Simulation summary

Task: estimate the PET-OMat-S (machine-learned potential) result for AsNaSe2 in R-3m.
Answer: Voigt–Reuss–Hill shear modulus 23.54 GPa, polycrystalline Young's modulus (Hill) 58.94 GPa, elastic constant C11 83.41 GPa, elastic constant C12 23.30 GPa, elastic constant C13 22.77 GPa and elastic constant C33 57.19 GPa

Q: What does PET-OMAD-S (machine-learned potential) give for MoN2Ti in P6_3/mmc?
A: The Voigt–Reuss–Hill shear modulus is 202.0 GPa, the polycrystalline Young's modulus (Hill) is 495.0 GPa, the elastic constant C11 is 531.4 GPa, the elastic constant C12 is 168.6 GPa, the elastic constant C13 is 150.9 GPa and the elastic constant C33 is 717.5 GPa.

Q: What does DFT (PBEsol) give for BaSrZr2O6 in Pmm2?
A: The Voigt–Reuss–Hill shear modulus is 81.00 GPa, the polycrystalline Young's modulus (Hill) is 206.8 GPa, the VRH Poisson's ratio is 0.277, the polycrystalline longitudinal sound velocity is 6.716 km s⁻¹ and the polycrystalline transverse sound velocity is 3.732 km s⁻¹.

Task: estimate the RPBE result for zinc-blende SnC in F-43m.
Answer: Voigt–Reuss–Hill shear modulus 80.15 GPa, polycrystalline Young's modulus (Hill) 193.1 GPa, elastic constant C11 180.4 GPa, elastic constant C12 73.30 GPa and elastic constant C44 105.0 GPa

Task: estimate the GFN1-xTB (tight binding) result for Ga2In3P3As2 in Imm2.
Answer: Voigt–Reuss–Hill shear modulus 27.27 GPa and polycrystalline Young's modulus (Hill) 71.81 GPa

Q: What does MACE-MPA-0 (machine-learned potential) give for BiCu2InO4 in P2/m?
A: The Voigt–Reuss–Hill shear modulus is 27.36 GPa, the polycrystalline Young's modulus (Hill) is 74.94 GPa, the VRH Poisson's ratio is 0.369, the polycrystalline longitudinal sound velocity is 4.411 km s⁻¹, the polycrystalline transverse sound velocity is 2.007 km s⁻¹ and the Debye temperature derived from elastic moduli is 268.8 K.

Task: estimate the PET-OMat-S (machine-learned potential) result for RhCo2Ni in P3m1.
Answer: Voigt–Reuss–Hill shear modulus 98.36 GPa, polycrystalline Young's modulus (Hill) 252.3 GPa, elastic constant C11 341.6 GPa, elastic constant C12 129.7 GPa, elastic constant C13 108.4 GPa and elastic constant C33 363.4 GPa

Task: estimate the MACE-MPA-0 (machine-learned potential) result for InBi (indium monobismuthide) in R-3m.
Answer: Voigt–Reuss–Hill shear modulus 5.26 GPa, polycrystalline Young's modulus (Hill) 15.09 GPa, ΔE (vs. P4/nmm phase) 54.31 meV atom⁻¹, VRH Poisson's ratio 0.434, polycrystalline longitudinal sound velocity 2.257 km s⁻¹ and polycrystalline transverse sound velocity 0.772 km s⁻¹

Task: estimate the PET-OMat-S (machine-learned potential) result for Hg4SSe3 in P3m1.
Answer: Voigt–Reuss–Hill shear modulus 14.79 GPa, polycrystalline Young's modulus (Hill) 39.78 GPa, elastic constant C11 63.67 GPa, elastic constant C12 35.73 GPa, elastic constant C13 28.89 GPa and elastic constant C33 70.48 GPa

Task: estimate the AM05 result for GeSn in F-43m.
Answer: Voigt–Reuss–Hill shear modulus 30.66 GPa, polycrystalline Young's modulus (Hill) 76.55 GPa, elastic constant C11 80.57 GPa, elastic constant C12 35.81 GPa and elastic constant C44 37.85 GPa

Q: What does PET-OMat-S (machine-learned potential) give for Au2CuInSn4 in P2/m?
A: The Voigt–Reuss–Hill shear modulus is 9.73 GPa, the polycrystalline Young's modulus (Hill) is 27.49 GPa, the VRH Poisson's ratio is 0.412, the polycrystalline longitudinal sound velocity is 2.699 km s⁻¹, the polycrystalline transverse sound velocity is 1.043 km s⁻¹ and the Debye temperature derived from elastic moduli is 121.6 K.

Q: What does PBEsol+D3(BJ) give for orthorhombic silicon(IV) selenide (remark: doubtful: it relaxed to a cell whose proportions differ from the given one's by over 8%)?
A: The Voigt–Reuss–Hill shear modulus is 8.31 GPa and the polycrystalline Young's modulus (Hill) is 22.01 GPa.

Task: estimate the SevenNet-l3i5 (machine-learned potential) result for Ca2MgZn3O6 in R3.
Answer: Voigt–Reuss–Hill shear modulus 29.45 GPa, polycrystalline Young's modulus (Hill) 80.34 GPa, elastic constant C11 135.9 GPa, elastic constant C12 77.66 GPa, elastic constant C13 79.35 GPa and elastic constant C33 141.4 GPa

Q: What does rigid-ion Morse (force field) give for ZrSiO4 (zirconium(IV) silicate) in Cmmm (remark: doubtful: it relaxed to a cell whose proportions differ from the given one's by over 8%)?
A: The Voigt–Reuss–Hill shear modulus is 117.4 GPa, the polycrystalline Young's modulus (Hill) is 309.8 GPa, the VRH Poisson's ratio is 0.320, the polycrystalline longitudinal sound velocity is 9.579 km s⁻¹, the polycrystalline transverse sound velocity is 4.933 km s⁻¹ and the Debye temperature derived from elastic moduli is 750.6 K.
Experimentally, ZrSiO4 (phase not stated) has a Poisson's ratio of 0.25 (298 K). Experimentally, ZrSiO4 (zircon, I41/amd) has a shear modulus of 98.5 GPa (293 K, resonant ultrasound spectroscopy) and a Young's modulus of 226 GPa (ceramic, sintered product). Experimentally, ZrSiO4 (zircon, metamict) has a longitudinal speed of sound of 8.308 km/s (single crystal, 298 K, metamict (radiation-damaged), Hill average from single-crystal elastic constants, ultrasonic pulse), a transverse speed of sound of 4.479 km/s (single crystal, 298 K, metamict (radiation-damaged), Hill average from single-crystal elastic constants, ultrasonic pulse) and a Debye temperature of 607.5 K (single crystal, 298 K, from elastic constants, metamict (radiation-damaged), another sample, Hill average, ultrasonic pulse).

Q: What does PET-OMAD-S (machine-learned potential) give for InAs (indium monoarsenide) in Pa-3?
A: The Voigt–Reuss–Hill shear modulus is 25.36 GPa, the polycrystalline Young's modulus (Hill) is 65.54 GPa, the elastic constant C11 is 85.71 GPa, the elastic constant C12 is 35.95 GPa, the elastic constant C44 is 25.68 GPa and the VRH Poisson's ratio is 0.292.
Experimentally, InAs (F-43m) has a shear modulus of 28 GPa, a Young's modulus of 74 GPa and a Poisson's ratio of 0.3.

Task: estimate the PET-OMAD-S+D3(BJ) (machine-learned potential) result for CuAu-type GaInP2.
Answer: Voigt–Reuss–Hill shear modulus 34.36 GPa, polycrystalline Young's modulus (Hill) 89.71 GPa, elastic constant C11 130.4 GPa, elastic constant C12 37.18 GPa, elastic constant C13 61.53 GPa and elastic constant C33 110.6 GPa

Q: What does MACE-MPA-0 (machine-learned potential) give for BaCaHf2O6 in P4mm?
A: The Voigt–Reuss–Hill shear modulus is 54.57 GPa, the polycrystalline Young's modulus (Hill) is 145.1 GPa, the elastic constant C11 is 266.7 GPa, the elastic constant C12 is 98.21 GPa, the elastic constant C13 is 82.67 GPa and the elastic constant C33 is 223.3 GPa.

Task: estimate the PET-OMAD-S (machine-learned potential) result for Mg5ZnTe6 in P31m.
Answer: Voigt–Reuss–Hill shear modulus 12.38 GPa, polycrystalline Young's modulus (Hill) 33.35 GPa, elastic constant C11 53.50 GPa, elastic constant C12 30.20 GPa, elastic constant C13 24.65 GPa and elastic constant C33 61.12 GPa

Q: What does PET-OMAD-S (machine-learned potential) give for 2H-aluminium nitride?
A: The Voigt–Reuss–Hill shear modulus is 117.0 GPa, the polycrystalline Young's modulus (Hill) is 292.1 GPa, the elastic constant C11 is 370.1 GPa, the elastic constant C12 is 130.8 GPa, the elastic constant C13 is 93.82 GPa and the elastic constant C33 is 362.0 GPa.
When AlN (P63mc) is measured, the shear modulus is 131 GPa (ceramic, average over several tests, plate impact tests), the Young's modulus is 350 GPa (hexagonal, ceramic, approximate), the C11 is 411 GPa (wurtzite, single crystal, Brillouin scattering), the C12 is 149 GPa, the C13 is 99 GPa (wurtzite, 298 K) and the C33 is 390 GPa (wurtzite, 300 K).

Q: What does SevenNet-l3i5 (machine-learned potential) give for Br6Cs2CuIn in P4/mmm?
A: The Voigt–Reuss–Hill shear modulus is 10.48 GPa, the polycrystalline Young's modulus (Hill) is 27.01 GPa, the elastic constant C11 is 42.74 GPa, the elastic constant C12 is 16.49 GPa, the elastic constant C13 is 15.31 GPa and the elastic constant C33 is 22.42 GPa.

Q: What does PET-OMat-S (machine-learned potential) give for MnO4Rb6 in P6_3mc (remark: not the ground state)?
A: The Voigt–Reuss–Hill shear modulus is 11.25 GPa, the polycrystalline Young's modulus (Hill) is 29.27 GPa, the elastic constant C11 is 37.65 GPa, the elastic constant C12 is 15.59 GPa, the elastic constant C13 is 15.64 GPa and the elastic constant C33 is 54.69 GPa.

Task: estimate the PET-OMat-S (machine-learned potential) result for AlGaInN3 in P3m1.
Answer: Voigt–Reuss–Hill shear modulus 84.95 GPa, polycrystalline Young's modulus (Hill) 215.1 GPa, elastic constant C11 269.5 GPa, elastic constant C12 95.92 GPa, elastic constant C13 81.93 GPa and elastic constant C33 320.8 GPa

Task: estimate the DFT (PBEsol) result for 2H-zinc monosulfide (wurtzite starting geometry).
Answer: Voigt–Reuss–Hill shear modulus 33.51 GPa, polycrystalline Young's modulus (Hill) 90.22 GPa, elastic constant C11 140.8 GPa, elastic constant C12 80.25 GPa and elastic constant C13 66.16 GPa
In experiments on ZnS (P63mc), the shear modulus is 33.3 GPa (single crystal), the Young's modulus is 87.3 GPa (single crystal), the C11 is 122 GPa (single crystal, ultrasonic), the C12 is 66.3 GPa and the C13 is 50.9 GPa.

Q: What does PET-OMAD-S (machine-learned potential) give for HfSi6Ti4Zr5 in Amm2?
A: The Voigt–Reuss–Hill shear modulus is 72.73 GPa and the polycrystalline Young's modulus (Hill) is 182.6 GPa.